Within r²SCAN, NaMg4 [P-3] is found to have a volume of 25.2 Å3/atom.
Within r²SCAN, triclinic Mo2AlN5 [P-1] is found to have a heat of formation of -0.69 eV atom⁻¹.
rhombohedral Fe3Y [R-3m] was studied in r²SCAN, where its volume equals 15.8 Å3/atom.
Within PBEsol+DMFT at 600 K with U = 8 eV, paramagnetic, orthorhombic V2SnLi2O6 [Pnma] (u: 8.0, double counting: following, bands: pbesol, kelvin: 600) is found to have a band gap of the paramagnetic state from DMFT of 1.7 eV, a maximum persistent local magnetic moment along one axis in the paramagnetic state (DMFT) of 1.95 Bohr magnetons and a maximum root-mean-square z component of the instantaneous local moment in DMFT of 2.13 Bohr magnetons.
tetragonal VSeF2 [I4/mmm] was studied in r2SCAN+U+rVV10, where its total magnetic moment per atom equals 0.00 Bohr magnetons per atom.
orthorhombic HgNaAs [Pnma] was studied in r²SCAN, where its total magnetic moment per atom equals 0.00 Bohr magnetons per atom.
Within HSE, cubic zirconium(IV) oxide is found to have a calculated smallest direct band-gap energy Eg,dir of 5.38 eV. In experiments on ZrO2 (monoclinic, P21/c), the smallest direct gap is 5.3 eV (electron energy loss spectroscopy).
Within HSE, 6H-SiC [P63mc] is found to have a calculated Eg of 2.91 eV. In the lab, SiC (P63mc) shows a band gap of 2.9 eV (6H).
tetragonal Pd3Co5 [P4/nmm] was studied in r²SCAN, where its density ρ equals 10.16 g/cc, its signed distance to the hull of all other phases (positive above) equals 6 meV/atom, its cohesive energy (E_coh) equals 4.50 eV atom⁻¹ and its total DOS at the Fermi energy equals 0.84 per eV per atom.
Within r²SCAN, cubic Gd2CaO4 [Fd-3m] is found to have a bulk elastic modulus of 114 GPa.
orthorhombic TcSrO3 [Pnma] (u: 4.0, j: 0.53, double counting: following, bands: r2scan, kelvin: 600) was studied in r2SCAN+DMFT at 600 K with U = 4 eV and J = 0.53 eV, where its share of the density of states projected onto magnetic ions at the poorer gap edge in dynamical mean-field theory (0 if there is no gap or a wide band sets it) equals 72 %.
monoclinic Mn11Nb2Hf5Sc [Pm] was studied in r²SCAN, where its shear modulus equals 77 GPa and its E-modulus equals 181 GPa.
Within r2SCAN+rVV10, Mn2CrSbS6 [C2/m] (remark: the magnetic order is undecided) is found to have a site magnetic moment (max.) of 4.18 Bohr magnetons, a net magnetization of 0.29 T, an absolute DOS spin polarization at EF of 100 % and an E(lowest non-FM order) − E(FM) of 0.0 meV per magnetic atom.
Within r²SCAN, monoclinic UCr14Ni8Be8O40 [P2/m] is found to have a bulk elastic modulus of 193 GPa.
cubic C3Sb4 [P-43m] was studied in r2SCAN+rVV10, where its calculated Eg equals 0.00 eV.
monoclinic W4Cu6O15 [C2/m] was studied in HSE, where its heat of formation equals -1.52 eV atom⁻¹.
orthorhombic Ni5Hf2N [Cmcm] was studied in r²SCAN (remark: the magnetic order is undecided), where its site magnetic moment (max.) equals 0.75 Bohr magnetons, its net magnetization equals 0.11 T and its absolute DOS spin polarization at EF equals 13 %.
Within r²SCAN, the (01-16) surface of TiNiGe [P3m1] (no spin) is found to have an E_surf of 2.25 J m⁻².
tetragonal Fe2Zn3SiS8 [P-4] was studied in r²SCAN, where its bulk elastic modulus equals 47 GPa.
The (101) surface plane of triclinic CuAg2SO3F4 [P1] was studied in r²SCAN, where its E_surf equals 0.27 J m⁻².
orthorhombic MnLi3N2 [Ibam] (double counting: following, bands: r2scan, kelvin: 600) was studied in r2SCAN+DMFT at 600 K, where its share of the density of states projected onto magnetic ions at the poorer gap edge in dynamical mean-field theory (0 if there is no gap or a wide band sets it) equals 0.00 %.
The (331) surface plane of cubic MnFe2Si [Fm-3m] was studied in r²SCAN, where its work function Φ equals 4.24 eV.
Within r²SCAN, CdTi2Te4 [Fd-3m] is found to have a bulk elastic modulus of 52 GPa.
Within GGA-PBEsol, monoclinic Au7Pd3Ni [Cm] is found to have a heat of formation of -0.04 eV atom⁻¹.
Within G0W0 with the Bethe-Salpeter equation (from r2SCAN), triclinic LiSi3BO8 [P-1] (remark: estimated for the indirect exciton, with the direct one at 8.65 eV) is found to have a calculated optical bandgap at the G0W0/BSE level of 8.52 eV.
Within r²SCAN, orthorhombic NiTi2Ge2 [Immm] is found to have a calculated Eg of 0.00 eV.
La2NbO5 [C2/m] was studied in r²SCAN, where its volume equals 15.6 Å3/atom.
monoclinic PdCu7O6 [C2/m] was studied in r2SCAN+U, where its bulk elastic modulus equals 139 GPa.
Within HSE06+D3, monoclinic MoNbAlO7 [P21] is found to have a calculated smallest direct band-gap energy Eg,dir of 3.78 eV and a density ρ of 4.84 g/cc.
CuHf2O5 [P-1] was studied in r²SCAN, where its heat of formation equals -2.84 eV atom⁻¹.
Within r²SCAN, the (101) surface plane of tetragonal TcTe2O6 [P-421m] is found to have an ionization potential of 5.45 eV.
tetragonal Cs4SiBr3 [P-42m] was studied in r²SCAN, where its volume equals 47.8 Å3/atom.